monoclinic Sc2Te in C2/m, monoclinic, (100)-oriented surface, 7.5 Å thick film by GGA-PBEsol -> density of states within about 0.2 eV of the Fermi level 1.360 states/eV per atom
cubic chromium (Cr) in Pm-3n, cubic, (001)-oriented surface, 6.2 Å thick film by GGA-PBEsol -> work function 4.85 eV [measured: Cr (Im-3m): work function = 4.5 eV]
orthorhombic O5RuW in Pmma, orthorhombic, (100)-oriented surface, 5.8 Å thick film by HSE03 (remark: doubtful: it includes the strain energy of another functional's geometry) -> surface energy 1.10 J/m2
Ru2Al3 in I4/mmm, As substituting for Ru, 1 in 10 by PET-OMat-S (machine-learned potential) -> substitution energy 2.14 eV
orthorhombic AgCu3 in Imma, orthorhombic, (001)-oriented surface, 14.7 Å thick film by mBEEF (remark: doubtful: it includes the strain energy of another functional's geometry) -> surface energy 0.85 J/m2
CuBS2 in I-42d, Na substituting for Cu, 1 in 10 by N12 (remark: doubtful: it includes the strain energy of another functional's geometry) -> substitution energy -0.37 eV
rhombohedral C4Cr2NbTa in R-3m, rhombohedral, (11-20)-oriented surface, 7.7 Å thick film by GGA-PBEsol -> density of states within about 0.2 eV of the Fermi level 0.644 states/eV per atom, spin polarisation near the Fermi level 8.21 %, largest spin moment on one atom 1.255 μB
orthorhombic AuLa5Ru2 in Fmmm, orthorhombic by r²SCAN+rVV10 -> density of states within about 0.4 eV of the Fermi level 0.877 states/eV per atom